Compound  Symmetry  System  Theory  Remark  Result  measured
Mg2Cd2O3S  P4/mmm  -  MACE-MPA-0 (machine-learned potential)  -  heat of formation -1.49 eV/atom  -
elpasolite Cs2LiLaCl6  Fm-3m  +1.5% shear strain between [001] and [110]  vdW-DF-cx  -  calculated minimum vertical band gap 4.692 eV  -
rhombohedral RbGeI$_3$  R3m  -  GGA-PBEsol  -  atomic volume 39.3 Å³/atom  RbGeI3 (Pm-3m): volume = 43.07 Å³/atom (diffraction)
beta-Si$_3$N$_4$  -  initial space group P63/m  LDA  -  bulk modulus B$_0$ 246 GPa  bulk modulus = 225 GPa (β, ceramic, sintered with 2 wt% Al2O3 and 6 wt% Y2O3, over 99.5% dense)
trigonal Sn$_3$S$_4$Se$_2$  P-3m1  -  PBE+D3(BJ)  -  atomic volume 23.5 Å³/atom  -
orthorhombic NaY$_2$CuS$_4$  Cmcm  -  r²SCAN  -  atomic volume 21.6 Å³/atom  -
monoclinic HfZr$_2$TiSi$_4$  Pm  -  PET-OMat-S (machine-learned potential)  -  lowest Γ-point phonon frequency excluding acoustic modes (imaginary reported as negative) 98.11 cm-1  -
brannerite-type ZnV$_2$O$_6$  -  under an applied pressure of 6 GPa  HSE  -  calculated electronic band gap 3.44 eV  ZnV2O6 (C2/m) at ambient pressure: band gap = 2.09 eV (powder, diffuse reflectance)
orthorhombic NbWGe$_2$  Pmmm  under an applied pressure of 3 GPa  SCAN  -  atomic volume 15.7 Å³/atom  -
GeSb$_2$Te$_4$  -  nanosheet  GGA-PBEsol  doubtful  IP 5.07 eV  -
monoclinic MnBi$_2$Se$_4$  C2/m  -  HSE  -  total magnetic moment per atom 0.71 μB/atom  -
trigonal CdMgSSe  P3m1  -  GW (G0W0@PBE)  -  calculated minimum vertical band gap 2.241 eV  -
LaAgTi2O6  P4/mmm  -  r²SCAN+D3(BJ)  -  atomic volume 11.6 Å³/atom  -
B1 MgTe  -  -  GGA-PBEsol  -  ρ 4.896 g/cc; mean distance to the closest neighbouring atom 2.953 angstrom; a-axis length 5.907 angstrom; smallest separation between any magnesium atom and another atom 2.953 angstrom  MgTe (β, wurtzite, P63mc): density = 3.81 g/cm³
Hf2Mo2CN3  P-6m2  -  LAK  -  density of electronic states g(E) within roughly 0.2 eV on either side of the Fermi level 0.478 states/eV per atom  -
Ru2Ge3  I4/mmm  -  RPBE  -  density of electronic states g(E) within roughly 0.2 eV on either side of the Fermi level 0.686 states/eV per atom; spin polarization near E$_F$ 7.23 %; maximum local spin moment 0.456 Bohr magnetons  -